Simulation summary

Compound	Symmetry	System	Method	Remark	Result	expt.
Ba3CaRh2O9	P-3m1	F substituting for O (next to 1 Rh), 1 in 18	r2SCAN meta-GGA	-	ΔE_sub -2.18 eV	-
Ni2 Pd1	P-3m1, trigonal	(10-10) surface plane, film thickness 4.5 Å	vdW-DF2	-	density of electronic states g(E) within roughly 0.2 eV on either side of the Fermi level 1.779 states/eV per atom; spin polarization ratio near the Fermi energy -66.34 %; max. atomic spin moment ms 0.769 μB	-
Ag1 Pt4 Zn5	P4/mmm, tetragonal	V_Ag⁰, 40 atoms/cell	r2SCAN meta-GGA	-	mean radial shift ⟨Δr⟩ of the defect's first neighbours (negative if inward) -0.029 Å; maximum atomic displacement in the host lattice 0.069 Å	-
rock-salt VN	Fm-3m	-	r2SCAN meta-GGA	-	VRH Poisson's ratio 0.276; longitudinal acoustic velocity (polycrystalline average) 9.601 km/s; transverse wave speed cT in a polycrystalline solid 5.338 km/s; Debye temperature (elastic) 862.0 K	Debye temperature 420 K (B1, calorimetric, computed per mole of metal atoms, not per mole of all atoms, low-temperature specific heat); VN (Fm-3m): Poisson's ratio 0.256 (film, VRH average of measured elastic constants)
ordered YAs0.5Sb0.5	P63/mmc, hexagonal	-	HSE06 hybrid DFT	-	density of electronic states g(E) within roughly 0.2 eV on either side of the Fermi level 0.111 states/eV per atom	-
Hf2 Mg1 Pt4 Zn1	R-3m, rhombohedral	(10-10) surface plane, film thickness 5.2 Å	HSE06 hybrid DFT	doubtful: it includes the strain energy of another functional's geometry	surface energy σ 1.39 J/m^2	-
Mo4 S1 Se3 Te4	P1, triclinic	Se_Mo⁰ (next to 2 S, 2 Se and 2 Te), 24 atoms/cell	HSE06 hybrid DFT	-	calculated maximum gap around the Fermi energy 0.283 eV; calculated energy gap between occupied and unoccupied states 0.200 eV	-
Ir3 Ti4	-	film, in (10-10) orientation,, approx. thickness 13 Å, Hf instead of the outermost Ti	DFT (PBEsol)	-	work function 3.59 eV	-
BaBi2Al2O7	R32	Ge substituting for Bi, 1 in 8	HISS	-	calculated maximum gap around the Fermi energy 2.879 eV; calculated energy gap between occupied and unoccupied states 2.879 eV; net spin magnetization integrated over the cell 1 μB; max. atomic spin moment ms 0.130 μB	-
Sc2Au2Zn3	-	(100) film, about 9 Å thick (on the ordered crystal's own axes), with Ag for the outermost Au	vdW-DF-C09	-	density of electronic states g(E) within roughly 0.2 eV on either side of the Fermi level 0.822 states/eV per atom	-
Al2 As3 In1	Cmc21, orthorhombic	Al_As⁰ (next to 2 Al and 2 In), 36 atoms/cell	HSE06 hybrid DFT	-	calculated maximum gap around the Fermi energy 1.021 eV; calculated energy gap between occupied and unoccupied states 0.000 eV	-
Ir1 Ni3 Si4 Zr2	P-4m2, tetragonal	V_Ir⁰, 40 atoms/cell	HSE06 hybrid DFT	-	density of electronic states g(E) within roughly 0.4 eV on either side of the Fermi level 0.264 states/eV per atom	-
TaSiP	-	(100) film, about 8 Å thick (on the ordered crystal's own axes), with V for the outermost Ta	HSE06 hybrid DFT	-	calculated band gap Eg 0.00 eV	-
CdBr2	R-3m	sheet, 4 layers	r2SCAN+rVV10	-	electron affinity 4.00 eV	-
Hf3 S7 Te1 Zr1	P3m1, trigonal	Ta_Zr, 1/4 substitution	r2SCAN-L	doubtful: it includes the strain energy of another functional's geometry	ΔE_sub 1.77 eV	-
Pd3 S1	Cmcm, orthorhombic	(100) surface plane, film thickness 7.3 Å	r2SCAN meta-GGA	-	work function 4.14 eV	-
Cu6 Ga1 Zn1	P-6m2, hexagonal	Au_Cu (site 1 of 2), 1/18 substitution	optB86b-vdW	-	density of electronic states g(E) within roughly 0.4 eV on either side of the Fermi level 0.291 states/eV per atom	-
BaPtPdIn2	P4/nmm	(100) surface, 7.1 Å film	r2SCAN meta-GGA	doubtful: the cells may differ in a second way, such as a distortion that only some of them made, so their differences needn't come from the stated change	density of electronic states g(E) within roughly 0.2 eV on either side of the Fermi level 0.420 states/eV per atom	-
La1 Pd1 Si2	Cmcm, orthorhombic	-	DFT (PBEsol)	-	ΔHf -0.93 eV per atom	-
Ir8 Mg1	-	film, in (110) orientation,, roughly 12 Å in thickness, corresponding to a {100} face of the cubic parent	HISS	-	calculated band gap Eg 0.00 eV	-
Zr6CoCl15	Im-3m	neutral Cu interstitial, 44-atom cell	r2SCAN meta-GGA	-	maximum atomic displacement in the host lattice 0.072 Å	-
In2 Mg1 S1 Se1 Te2	P1, triclinic	-	mBEEF	-	calculated band gap Eg 1.68 eV	-
Ag1 Au3 Ca2 S8 Si2	P2, monoclinic	-	PET-OMAD-S (machine-learned potential)	-	maximum zone-centre phonon frequency ω_max of the modelled cell 511.2 cm^-1	-
Cd1 Hg3 Te5 Zn1	C2, monoclinic	Bi_Hg (site 2 of 3), 1/9 substitution	r2SCAN meta-GGA	-	unit cell dimension a 6.483 Å; b lattice parameter 33.23 Å; c-axis lattice parameter 4.598 Å; ⟨dNN⟩ (dopant site, 4-fold coordination) 3.057 Å; volume change per atom 2.563 %	-
ordered LaP0.8As0.2	Immm, orthorhombic	(100) surface plane, film thickness 8.5 Å	DFT (PBEsol)	-	surface energy σ 1.23 J/m^2	-
Nb2 Pd1 S6	C2/m, monoclinic	P_S (site 1 of 3), 1/18 substitution	mBEEF	doubtful: it includes the strain energy of another functional's geometry	ΔE_sub 1.71 eV	-
ZrTiAs	I4/mmm	-	LDA (VWN)	-	density of electronic states g(E) within roughly 0.4 eV on either side of the Fermi level 0.631 states/eV per atom	-
Cu2 Ni3 Pd3 Pt4	I4/mmm, tetragonal	-	r2SCAN meta-GGA	doubtful	volume 13.6 Å³ per atom	-
Rb2 S4 Sc1 Y1	-	film, in (11-20) orientation,, ~8 Å thick	r2SCAN meta-GGA	-	valence band maximum below the vacuum level 4.60 eV	-
TiSnPt2S8	P2/m	-	PBEsol+DMFT	-	largest persistent d-electron local moment in the paramagnet 0.000 μB; maximum equal-time d-shell moment 1.416 μB	-
Al2 Ba1 O4	C2, monoclinic	-	HSE06 hybrid DFT	-	calculated band gap Eg 5.56 eV	Al2 Ba1 O4 (P63): band gap 5.8 eV (approximate)
TaCo2Al	Fm-3m	Ni substituting for Al, 1 in 8	DFT (PBEsol)	-	ΔE_sub 1.15 eV	-